cubic antiperovskite Ca3GeO (Pm-3m, #221), chlorine on the germanium site, 1 out of 8 by CAM-B3LYP -> maximum site-projected spin moment 0.055 Bohr magnetons
VOBr2 (vanadium oxydibromide) (Immm, #71) by TM -> maximum site-projected spin moment 1.032 Bohr magnetons
PuCl3 (plutonium trichloride), two-dimensional structure by DFT-r2SCAN -> maximum site-projected spin moment 4.708 Bohr magnetons
HoKS2 (R-3m, #166) by HLE16 (remark: not the ground state) -> maximum site-projected spin moment 3.337 Bohr magnetons
InNbTi2 (Fm-3m, #225), manganese on the titanium site, 1 out of 16 by r2SCAN+rVV10 -> maximum site-projected spin moment 3.651 Bohr magnetons
cubic perovskite strontium metasilicate, neutral strontium-on-silicon antisite defect, periodic cell with 40 atoms by r2SCAN+rVV10 -> maximum site-projected spin moment 0.109 Bohr magnetons
GeO8Zr3 (I-42m, #121), rhenium on the germanium site, 1 out of 4 by DFT-r2SCAN (remark: doubtful: differences from other cells or methods may come from unequal k-meshes, smearings or other settings) -> maximum site-projected spin moment 0.528 Bohr magnetons
Hf5CrN6 (P2/m), neutral N interstitial, 24-atom cell by DFT-r2SCAN (remark: doubtful: the result may have an error that comes from the set-up or the analysis) -> maximum site-projected spin moment 2.118 Bohr magnetons
AgNi2AsO6 (R3), neutral As interstitial, 40-atom cell by DFT-r2SCAN -> maximum site-projected spin moment 1.641 Bohr magnetons
Br6DyLiRb2 (P4/mmm, #123) by DFT-PBEsol -> maximum site-projected spin moment 4.799 Bohr magnetons
hexagonal GOS by r2SCAN+rVV10 -> maximum site-projected spin moment 6.754 Bohr magnetons; vs expt.: ordered moment = 6.78 μB (powder, for Gd, 1.8 K, magnetisation plateau above 12 T)
BrFILa (R3m, #160), tellurium on the iodine site, 1 out of 7 by r2SCAN+D3(BJ) (remark: doubtful) -> maximum site-projected spin moment 0.631 Bohr magnetons